{"formula": "monoclinic CdHg2ZnS4", "sg": "C2", "xc": "PET-OMAD-S (machine-learned potential)", "atomic volume [Å^3/atom]": 23.5}
{"formula": "triclinic Sc7BiTe2Se2", "sg": "P1", "case": "middle pair", "xc": "HSE", "D(E) averaged from about 0.4 eV below to about 0.4 eV above EF [states/eV per atom]": 0.615}
{"formula": "rhombohedral Co3AsO8", "sg": "R-3m", "xc": "HSE", "remark": "doubtful: the run may have ended in a false, metastable or unconverged electronic or spin state", "D(E) averaged from about 0.4 eV below to about 0.4 eV above EF [states/eV per atom]": 0.129, "spin polarization ratio near the Fermi energy [%]": -98.92, "largest atomic spin magnetic moment [μ_B]": 0.399}
{"formula": "monoclinic Mo3Se3STe2", "sg": "Cm", "xc": "GLLB-SC", "calculated VBM–CBM gap [eV]": 1.24}
{"formula": "monoclinic Te3SeO8", "sg": "Pm", "xc": "rev-vdW-DF2", "atomic volume [Å^3/atom]": 14.9, "experiment": "Te3SeO8 (P-1): volume = 14.64 Å³/atom (diffraction)"}
{"formula": "tetragonal NbRh", "sg": "P4/mmm", "case": "Ta(Rh) defect, 1 out of 16", "xc": "HSE", "D(E) averaged from about 0.4 eV below to about 0.4 eV above EF [states/eV per atom]": 0.559}
{"formula": "orthorhombic Mg7ZnSeTe7", "sg": "Pmm2", "xc": "GGA-PBEsol", "atomic volume [Å^3/atom]": 31.7}
{"formula": "orthorhombic MgPbGeSnSe4", "sg": "Imma", "xc": "PET-OMat-S (machine-learned potential)", "Debye temperature (elastic) [K]": 237.3}